Calculations on HfMn2Se4 (space group C2/c, no. 15) with r2SCAN+rVV10 yield a maximum local magnetic moment of 4.34 Bohr magnetons, a μ_0M_s of 0.00 T and a min(E_non-FM) − EFM of -44 meV per magnetic atom.

Calculations on post-perovskite PtCaO3 with r2SCAN+rVV10 yield a crystallographic density Dx of 8.32 g/cm^3, an energy relative to competing phases of -36 meV atom⁻¹ and an E_coh per atom of 5.23 eV per atom.

Calculations on SbTeI (space group C2/m) with r2SCAN+rVV10 yield a crystallographic density Dx of 5.83 g/cm^3, an energy relative to competing phases of -27 meV atom⁻¹ and an E_coh per atom of 2.51 eV per atom. In experiments on SbTeI (Pnma), the density is 5.96 g/cm³ (298 K, X-ray).

With r2SCAN+U, we obtain for Ni2Gd2O5 (space group Pbam, no. 55) (remark: the magnetic order is undecided) a μ_0M_s of 0.00 T and a min(E_non-FM) − EFM of -35 meV per magnetic atom.

Calculations on CoH (space group P63/mmc) with r2SCAN yield a crystallographic density Dx of 7.96 g/cm^3, an energy relative to competing phases of 119 meV atom⁻¹, an E_coh per atom of 3.42 eV per atom and a density of states at the Fermi level of 0.59 per eV per atom.

With PBEsol, we obtain for Co2NaSe2 (space group I4/mmm, no. 139) a maximum local magnetic moment of 0.81 Bohr magnetons, a μ_0M_s of 0.25 T, an abs(P(EF)) of 27 % and a min(E_non-FM) − EFM of 8 meV per magnetic atom.

With r2SCAN+rVV10, we obtain for RhSiSb (space group P21, no. 4) a formation energy from the elements of -0.5 eV per atom.

With r2SCAN+U+rVV10, we obtain for InCoTeO5 (space group P21/c, no. 14) a maximum local magnetic moment of 2.55 Bohr magnetons, a μ_0M_s of 0.00 T and a min(E_non-FM) − EFM of -2 meV per magnetic atom.

Calculations on Ta2Ni4Ir3Se (space group I-4m2) with r2SCAN+rVV10 yield a formation energy from the elements of -0.5 eV per atom.

Calculations on MnLiO2 (space group Pmmn, no. 59) with r2SCAN+U yield a formation energy from the elements of -2.2 eV per atom. Experiment gives it a formation enthalpy of -839.4 kJ/mol (powder, 300 K).

Calculations on V2Fe4SrO12 (space group R3m, no. 160) with r2SCAN+U yield a G of 45 GPa and a Young's modulus of 123 GPa.

With r2SCAN+rVV10, we obtain for La2BiS5 (space group I4/mmm) a crystallographic density Dx of 5.56 g/cm^3, an energy relative to competing phases of 244 meV atom⁻¹, an E_coh per atom of 4.81 eV per atom and a density of states at the Fermi level of 0.08 per eV per atom.